First-principles data

- nickel silicide Ni₈Si in I4/mmm: r2SCAN meta-GGA shear elastic modulus 99 GPa, Young's modulus (Y) 259 GPa
- SbSiTe3 in R-3: HSE06 hybrid DFT calculated band gap Eg 0.96 eV [experimental value: band gap = 0.6 eV (powder, optical absorption edge)]
- Ca2AgSbO6 in P21/m: HSE06 hybrid DFT calculated band gap Eg 1.77 eV
- Al₂MnO₄ spinel: r²SCAN+U atomic volume 9.9 Å3/atom
- niobium rhodium phosphide NbRhP in Pnma, (210) face: r2SCAN meta-GGA surface energy 1.70 J/m^2
- high-temperature clinoenstatite (MgO₃Si) in C2/c: r2SCAN meta-GGA calculated density 3.10 g/cm^3, E_hull (compound itself excluded from the hull) 7 meV per atom, cohesive energy Ec 6.04 eV per atom [experimental value: MgO3Si (enstatite, orthorhombic, Pbca): density = 3.2 g/cm³]
- BTa₄Te₈ in Pbam, B interstitial: r²SCAN+rVV10 interstitial boron binding energy -1.46 eV, lattice volume expansion due to a single boron interstitial -3.6 Å³, total magnetic moment of the cell with one extra B atom relative to the pristine cell 0.00 μ_B
- malayaite (CaO₅SiSn): r2SCAN meta-GGA depth of the electron polaron state below the conduction band minimum 1.60 eV, self-trapping energy of the electron polaron 0.08 eV
- strontium lutetium oxide SrLu₂O₄ in Pnma: HSE06 hybrid DFT atomic volume 14.0 Å3/atom
- platinum bismuth selenide Pt₃Bi₂Se₂ in C2/m: r2SCAN meta-GGA ΔHf -0.33 eV per atom
- BiCHf₃(130) surface in Cmcm: r2SCAN meta-GGA surface energy 1.22 J/m^2
- Cu2FeSn3S8 in R-3m, (10-11) surface, no spin: r²SCAN+rVV10 WF 5.18 eV